Compound; Space group; Case; Functional; Calculated bandgap energy [eV]; measured
rhombohedral ZnSe; R3m, No. 160; -; r2SCAN+D3(BJ); 1.91; ZnSe (F-43m): band gap 2.7 eV (p-type)
cubic MgTiCu4; F-43m, No. 216; with the lattice vectors of MgHfCu4; hybrid DFT (HSE06); 0.00; -
trigonal Zr2Sn2PtS10; P-3m1, No. 164; under 0.5 GPa; RS-DDH; 1.26; -
Mg4BiAsN6; Cm; on the lattice of Mg4BiSbN6; TASK; 1.92; -
Ga5P2As2Sb; R3m; on the lattice of In5P2As2Sb; HISS; 0.00; -
CsVF3; Pm-3m; -; PBEsol+SOC; 1.42; -
Mo4W5; P-3m1; +4.5% shear strain between [1-100] and [0001]; HISS+SOC; 0.00; -
orthorhombic TaCo3; Fmmm, No. 69; -; hybrid DFT (HSE06); 0.00; -
orthorhombic FeCoB; Ima2, No. 46; -; HSEsol; 0.00; -
tetragonal GeO2; -; uniaxial strain ε = -1% along [110]; hybrid DFT (HSE06); 3.84; unstrained GeO2 (rutile, P42/mnm): band gap 4.6 eV (single crystal, spectroscopic ellipsometry)
HfZrV10; C2/m; -; hybrid DFT (HSE06); 0.00; -
InCdBiBr4Cl2; C2; -; DD-r2SCANH; 4.50; -
triclinic RbPCl3F; P1, No. 1; -; DFT (PBEsol); 3.50; -
orthorhombic S; Cmme, No. 67; -; TM; 1.29; S (Fddd): band gap 2.6 eV (300 K)
SiGe; R-3m; -; DFT (PBEsol); 0.33; Si0.5Ge0.5 (alloy, amorphous): optical gap 1.43 eV (film, hydrogenated a-Si,Ge:H, about 50 at.% Ge, magnetron sputtered, Tauc plot)
trigonal In5AlAs6; P3m1, No. 156; -; hybrid DFT (HSE06); 0.70; -
SnTaNbS6; Cm; -; revTPSS; 0.20; -
HfScZn2; Fm-3m; on the lattice of HfTiZn2; DFT (PBEsol); 0.00; -
monoclinic As2SeSBr2; Pm, No. 6; -; HSE03; 1.54; -
Ti3Pt; Pm-3n; +1.5% shear strain between [001] and [110]; hybrid DFT (HSE06); 0.00; unstrained Ti3Pt (Pm-3n): band gap 0 eV (a metal, no gap)
rhombohedral BaTiF6; R-3m, No. 166; uniaxial strain ε = +1.2% along [11-20]; hybrid DFT (HSE06); 6.72; -
tetragonal TiRhAl2; I4/mmm, No. 139; under 4.5 GPa; r2SCAN+SOC; 0.00; -
tetragonal WO3; P4/ncc, No. 130; uniaxial strain ε = +3% along [110]; DSH; 2.32; unstrained WO3 (P21/c): band gap 2.62 eV
monoclinic MgZnGe2O6; C2/c, No. 15; -; evGW0@PBEsol; 4.98; -
tetragonal V2Ru3Zn; P4/mmm, No. 123; -; HSE12; 0.00; -
Ba2CaB2S6; C2/m; -; DFT (r2SCAN); 2.54; -
trigonal As2Se3; P-3m1, No. 164; (0001) in-plane biaxial strain of +2.4%, no out-of-plane cell relaxation; GAM; 0.43; unstrained As2Se3 (amorphous): optical gap 1.76 eV (Tauc plot)
C54-TiSi2; -; under biaxial strain of -0.8% in the (100) plane; DFT (PBEsol); 0.00; unstrained TiSi2 (face-centred orthorhombic, Fddd): band gap 0 eV (a metal, no gap)
hexagonal BaTiAs2; P63/mmc, No. 194; (0001) in-plane biaxial strain of +3.6%, no out-of-plane cell relaxation; hybrid DFT (HSE06); 0.00; -
tetragonal GeSi5; I-4m2, No. 119; under 1 GPa; DFT (PBEsol); 0.40; -
trigonal ScTlSnBr6; P312, No. 149; uniaxial strain ε = -1.5% along [1-100]; DFT (PBEsol); 2.38; -
monoclinic InAl3Ga3P4Sb3; Cm, No. 8; (001) in-plane biaxial strain of +3%, no out-of-plane cell relaxation; hybrid DFT (HSE06); 0.90; -